Computed values

Formula & Symmetry & Case & Theory & Remark & Result & experimental value \\
\hline
Fe₂Ga₂S₅ & P3̄m1, trigonal & - & r²SCAN+rVV10 & not the ground state & largest spin moment on one atom 3.562 μB & - \\
MnGa2Se4 & I-4 & -1.2% biaxial strain in the (001) plane & B3LYP & - & largest spin moment on one atom 4.510 μB; energy relative to the unstrained cell 1.117 meV/atom; mean in-plane stress, positive in tension -0.562 GPa & unstrained MnGa2Se4 (I-4): ordered moment 4.8 μB (for Mn, neutron powder diffraction at 4.2 and 3 K) \\
Mn₂FePd & Pmm2, orthorhombic & at p = 4 GPa & r²SCAN+SOC & - & largest spin moment on one atom 3.858 μB; largest orbital moment on one atom, in size 0.052 μB & - \\
VWSe3Te & P3m1 & on the lattice of TaWSe3Te & HSE06+D3(BJ) & - & largest spin moment on one atom 1.200 μB & - \\
CuC₄N₂H₄Cl₂ & C2/m, monoclinic & at p = 6 GPa & PBEsol+D3(BJ) & - & largest spin moment on one atom 0.517 μB & - \\
Eu₂O₂Se & P3̄m1, trigonal & - & HSE06 & - & largest spin moment on one atom 5.971 μB & - \\
MnSbO2I & P21/m & on the lattice of CdSbO2I & PBEsol+SOC & - & largest spin moment on one atom 4.437 μB; largest orbital moment on one atom, in size 0.003 μB & - \\
Lu₂CrAuC & P4/mmm, tetragonal & at p = 4 GPa & r²SCAN+rVV10 & doubtful: differences from other cells or methods may come from unequal k-meshes, smearings or other settings & largest spin moment on one atom 2.346 μB & - \\
EuC₂ & I4/mmm, tetragonal & biaxially strained by +3% in the (001) plane & HSE12 & - & largest spin moment on one atom 6.904 μB; energy relative to the unstrained cell 10.93 meV/atom; mean in-plane stress, positive in tension 2.915 GPa & - \\
CuMg2As2O8 & P-1 & - & r2SCAN & - & largest spin moment on one atom 0.700 μB & - \\
Ba₂LaRuO₆ & R3̄, rhombohedral & biaxially strained by -1.5% in the (0001) plane & r2SCAN & not the ground state & largest spin moment on one atom 1.811 μB; energy relative to the unstrained cell 3.933 meV/atom; mean in-plane stress, positive in tension -2.581 GPa & unstrained Ba2LaRuO6 (P-1): ordered moment 1.96 μB (powder, for Ru, neutron diffraction) \\
Sc₃VO₄Br₄ & Fmm2, orthorhombic & at p = 6 GPa & HSE06+D3(BJ) & - & largest spin moment on one atom 1.627 μB & - \\